Calculated properties

C2 N2 Nb3 Zr1 (#123) was studied in GGA-PBEsol, where its atomic volume equals 11.1 Å³ per atom.

Within DFT-LDA, Ca1 Ni1 Sr3 (#42) is found to have an atomic volume of 35.8 Å³ per atom.

Within GGA-PBEsol, Au1 Hf2 Pt3 Zr2 (#107) is found to have an atomic volume of 18.5 Å³ per atom.

Bi1 O4 Sc1 (#13) was studied in HSE, where its atomic volume equals 12.5 Å³ per atom.

Within HSE, ZrNb2N (P4/nmm) is found to have an atomic volume of 15.2 Å³ per atom.

Within SOGGA, Ag1 Pt2 Se3 (#164) is found to have an atomic volume of 19.5 Å³ per atom.

Within GGA-PBEsol, Pt8Cu3AgGa4 (Immm) is found to have an atomic volume of 14.0 Å³ per atom.

Within GGA-PBEsol, Ca5 Ge1 Zn4 (#123) is found to have an atomic volume of 23.3 Å³ per atom.

Within GGA-PBEsol, tetragonal palladium difluoride is found to have an atomic volume of 13.5 Å³ per atom. When PdF2 (P42/mnm) is measured, the volume is 13.64 Å³/atom (diffraction).

Within SevenNet-l3i5 (machine-learned potential), B1 Ga1 V2 (#160) is found to have an atomic volume of 12.3 Å³ per atom.

Within GGA-PBEsol, ordered Sn₀.₈₇₅Ge₀.₁₂₅S₀.₂₅Se₀.₅Te₀.₂₅ (#107) is found to have an atomic volume of 26.8 Å³ per atom.

Within r2SCAN+SOC, HfTaPt2Si2 (Pmn21) is found to have an atomic volume of 15.4 Å³ per atom.

ordered Sn₁.₅SiGe₀.₅N₄ (#8) was studied in r²SCAN, where its atomic volume equals 11.0 Å³ per atom.

MoCo8 (I4/mmm) was studied in PET-OMat-S (machine-learned potential), where its atomic volume equals 11.2 Å³ per atom.

Within r²SCAN, Au2Cu3 (Immm) is found to have an atomic volume of 14.0 Å³ per atom.

TaSi2C3 (Cmc21) was studied in SevenNet-l3i5 (machine-learned potential), where its atomic volume equals 11.7 Å³ per atom.